Simulation summary

GGA-PBE gives In2GaAlAs4 in Cm, No. 8 an average volume per atom of 26.6 Å³ per atom.

r²SCAN predicts that a neutral vacant O site (Va_{O}) (site 2 of 6) in Al3GaO6 in Cm, No. 8 (40-atom host supercell, chemical potentials taken from the elemental phases) has a formation energy of 6.80 eV.

PBE+D3(BJ) predicts that a neutral vacant S site (Va_{S}) (site 1 of 3) in Nb2S3Se in P-6m2, No. 187 (supercell size: 36 atoms) has an avg. 1NN radial relaxation around the defect (+ outward, − inward) of 0.209 Å and a largest displacement of a host atom of 0.530 Å.

GGA-PBEsol gives substitutional Sb on the As site (Sb_{As}) in Al4P3As in R3m, No. 160 (1 of 4 replaced) a substitution energy of 1.08 eV.

PBE+D3(BJ) gives substitutional Cl on the S site (Cl_{S}) (next to 3 In) in InGa3Se2S2 in P3m1, No. 156 (1 of 8 replaced) a substitution energy of 0.66 eV.

r²SCAN predicts that a neutral Al vacancy (10-fold site) in RuCoAl4 in R-3m (24-atom cell) has an electronic density of states near the Fermi level (within about 0.4 eV) of 0.476 states/eV per atom.

r²SCAN gives a neutral vacant B site (Va_{B}) (site 3 of 12) in GaB6As in C2, No. 5 (supercell size: 32 atoms) an avg. 1NN radial relaxation around the defect (+ outward, − inward) of -0.030 Å and a largest displacement of a host atom of 0.346 Å.

LDA gives substitutional Ge on the As site (Ge_{As}) (site 2 of 3) in Ga4NAs3 in Cm, No. 8 (Ge doping level: 8.33%) an electronic density of states near the Fermi level (within about 0.4 eV) of 0.128 states/eV per atom.

GGA-PBE gives Cd5SeTe4 in R3m, No. 160 a calculated band gap of 0.34 eV. When Cd5SeTe4 (alloy, F-43m) is measured, the band gap is 1.43 eV (photoluminescence).

PET-OMat-S (machine-learned potential) gives In2Al3As5 in R3m a bulk modulus of 58 GPa.

LDA (VWN) gives an atomically thin sheet of 2H-SnS2 in P-3m1, No. 164 (2 layers thick) (remark: doubtful: it includes the strain energy of another functional's geometry) an energy of cleavage of 0.18 J m⁻².

GGA-PBE predicts that the (010) surface of m-ZrO2 (thickness t = 7.9 Å) has an electron affinity χ of 1.65 eV. Experiment gives ZrO2 (phase not stated) an electron affinity of 2.07 eV.

LDA gives an atomically thin sheet of SbTaSe4 in Cm, No. 8 (1L) an energy of cleavage of 0.36 J m⁻².

GGA-PBEsol predicts that LaAlTe3 in I-4m2, No. 119 has a length of lattice vector a of 4.395 Å and a c-axis length of 18.71 Å.

r²SCAN gives the (110) surface of rock-salt NaI (thickness t = 11.3 Å) an IP of 5.82 eV. In the lab, NaI (Fm-3m) shows an ionisation energy of 7.3 eV (photoemission threshold).

PBE+U predicts that Zr3TiO8 in I-42m, No. 121 has a calculated widest DOS gap near the Fermi level EF of 3.693 eV and a calculated gap between the highest occupied and lowest unoccupied levels of 3.693 eV.

r²SCAN predicts that substitutional O on the C site (O_{C}) in Hf2InC MAX phase (1 of 8 replaced) has a substitution energy of -2.50 eV.

PW91 predicts that a neutral vacant B site (Va_{B}) in CsBC7 in Amm2, No. 38 (36-atom host supercell, chemical potentials taken from the elemental phases) (remark: doubtful: it includes the strain energy of another functional's geometry) has a formation energy of 6.53 eV.

GGA-PBEsol gives a neutral native S interstitial (S_{i}) in alpha-MnSO4 (supercell size: 36 atoms) a total magnetization of the cell of 30 μB and a max. atomic spin moment ms of 4.429 μB.

LDA predicts that orthorhombic SiS2 (remark: doubtful: it includes the strain energy of another functional's geometry) has a ΔHf of -0.72 eV/atom. In experiments on it, the formation enthalpy is -250 kJ/mol (298 K, thermochemical tables).

WC predicts that a (110) slab of InAs (thickness ≈ 9 Å, Sb substituted for the outermost As) has a calculated band gap of 0.73 eV.

GGA-PBE predicts that the (110) surface of α-Sn in Fd-3m (9.2 Å film, hydrogen-capped) (remark: doubtful: it includes the strain energy of another functional's geometry) has a γ (relative to bulk and molecular H2) of 0.491 J m⁻².

PBE+D3(BJ) gives a sheet of Mo2Se3Te in Cm (1 layer) an energy of cleavage of 0.57 J m⁻².

LDA gives an atomically thin sheet of β-H2NiO2 (1L) a calculated band gap of 1.12 eV. As measured, bulk H2NiO2 (P-3m1) has a band gap of 3.5 eV (powder, UV-Vis diffuse reflectance edge).